According to r2SCAN, Ga3Al2P3N2 in R3m (remark: without LO-TO splitting) has a highest Γ-point phonon frequency of 627 1/cm.

At the vdW-DF-C09 level, TaCuZn2 in P4/mmm shows a V/N of 13.9 Å^3/atom.

At the PET-OMat-S (machine-learned potential) level, LiCd2GaS4 in I-42m shows an elastic constant C44 of 28.29 GPa, a νH of 0.314, a speed of sound (longitudinal, polycrystalline) of 4.366 km s⁻¹, a polycrystalline shear wave velocity of 2.272 km s⁻¹ and a θD^el of 265.0 K.

At the r2SCAN level, As2O2S in C2/c (remark: doubtful: it relaxed to a cell whose proportions differ from the given one's by over 8%) shows a ΔHf of -0.74 eV per atom.

According to PBEsol, InGa2As3 in C222 has a softest optical mode frequency at q = 0 (negative if unstable) of 55.31 1/cm, a directionally averaged lattice thermal conductivity κL at 300 K of 15.61 W/m-K and an average lattice thermal conductivity of the isotopically pure crystal at 300 K of 15.69 W/m-K.

At the WC level, Ti2N2O in I4/mmm shows a ΔHf of -2.22 eV per atom.

At the SevenNet-0 (machine-learned potential) level, Pd3Ni3GeSi2 in P-6 shows a Hill shear modulus of 41.75 GPa, a Young's modulus (Voigt–Reuss–Hill average) of 116.1 GPa, an elastic constant C11 of 230.4 GPa, an elastic constant C12 of 143.8 GPa, an elastic constant C13 of 157.4 GPa and an elastic constant C33 of 215.4 GPa.

Experimentally, unstrained ZnS (10-layer polytype, P63mc) has a volume of 19.76 Å³/atom (diffraction). At the PBEsol level, 10H-ZnS (biaxial ε∥ = -0.75%, (11-20) plane) shows a V/N of 19.1 Å^3/atom.

According to BEEF-vdW, PdAgO2 in Pmmm (+1% biaxial strain in the (001) plane) has a V/N of 14.6 Å^3/atom.

According to PET-OMAD-S (machine-learned potential), Sr2AgZn in Amm2 (remark: without LO-TO splitting) has a highest Γ-point phonon frequency of 137 1/cm.

At the r2SCAN level, Ba2Ca2As2O in I4/mmm shows a calculated direct band gap of 0.837 eV.

At the CHGNet 0.3.0 (machine-learned potential) level, TiTa2Nb3 in P4/mmm (ε_[110] = +3%, uniaxial) shows a V/N of 18.3 Å^3/atom.

At the PBEsol level, ScZn2Ge in P4/mmm shows an elastic constant C13 of 50.88 GPa, an elastic constant C33 of 145.8 GPa, an elastic constant C44 of 64.34 GPa, a polarization-averaged intraband plasma energy of 5.920 eV, an ωp (basal plane) of 6.173 eV and a free-carrier plasma energy in the c direction of 5.377 eV.

According to optB88-vdW, antiperovskite Sc3InN in Pm-3m has a density of states within about 0.4 eV of the Fermi energy of 0.484 states/eV per atom.

According to PBEsol, Ir4Cu3 in R3 (remark: without LO-TO splitting) has a highest Γ-point phonon frequency of 225 1/cm.

According to TM, LuZr4 in I4/m has a density of states within about 0.2 eV of the Fermi energy of 1.501 states/eV per atom.

At the evGW0@r2SCAN level, CsK4CuO2S in P4/mmm (in the unit cell of RbK4CuO2S) shows a calculated E_gap of 2.86 eV.

According to r2SCAN, Pt2Rh3Au4 in Fmm2 has a spin polarisation near the Fermi level of -35.57 %, a max. Γ phonon freq. (computed cell) of 182.3 1/cm, a maximum local spin moment of 0.969 μ_B and a Pt5Au4–Rh5Au4 mixing energy (I4/mmm endmembers as reference) of -12.42 meV per atom.

According to PET-OMAD-S (machine-learned potential), In2Al2PAs3 in P-4m2 has a bulk modulus K of 62 GPa.

According to rVV10, In2Bi2Se5 in P-3m1 (remark: without LO-TO splitting) has a highest Γ-point phonon frequency of 160 1/cm.

According to r2SCAN, wurtzite CdO in P63mc (biaxial ε∥ = +1.5%, (10-10) plane) has a ΔE vs. the undeformed cell of 1.521 meV per atom and a half-trace of the in-plane stress tensor (compression negative) of 1.045 GPa.

According to vdW-DF-cx, CaIr2SiSn in I4mm has a ΔHf of -0.67 eV per atom.

According to SG4, WZ AlAs (ε_[0001] = -2.4%, uniaxial) has a ΔE vs. the undeformed cell of 5.387 meV per atom and a uniaxial stress (tension positive) of -3.122 GPa.

At the PET-OMAD-S (machine-learned potential) level, Hg4Zn2S3Se3 in P3m1 (-1.5% biaxial strain in the (0001) plane) (remark: without LO-TO splitting) shows a highest Γ-point phonon frequency of 318 1/cm.

At the PBEsol level, ordered GeS0.6Se0.4 in Immm (remark: without LO-TO splitting) shows a highest Γ-point phonon frequency of 232 1/cm.

At the HSE06 level, NbWCuAl3 in R3m shows a ΔHf of -0.29 eV per atom.

At the OFR2 level, WPt5Al4 in P4/mmm (remark: doubtful: it includes the strain energy of another functional's geometry) shows a ΔHf of -0.75 eV per atom.

At the LDA level, CaZrO3 in Cmcm shows a calculated E_gap of 2.84 eV.

At the SCAN level, Au2GeSiS4 in Fmm2 shows a V/N of 20.9 Å^3/atom.

According to SevenNet-l3i5 (machine-learned potential), Co2AgAl in P3m1 (+2% uniaxial strain along [1-100], other dimensions held) has a softest optical mode frequency at q = 0 (negative if unstable) of 56.16 1/cm.

According to rVV10, Sn2ZrF8 in C2/m has a softest optical mode frequency at q = 0 (negative if unstable) of 61.81 1/cm.

At the HSE06 level, Cs2RbTlCl4 in I4/mmm (ε_[001] = +2%, uniaxial) shows a lattice parameter along the a axis of 6.813 Å, a lattice constant c of 13.93 Å, a ρ of 3.582 g/cm3, a ⟨dNN⟩ of 3.396 Å, a shortest Tl–neighbor distance in the first coordination shell of 3.377 Å and a first-shell Tl bond distance (max.) of 3.406 Å.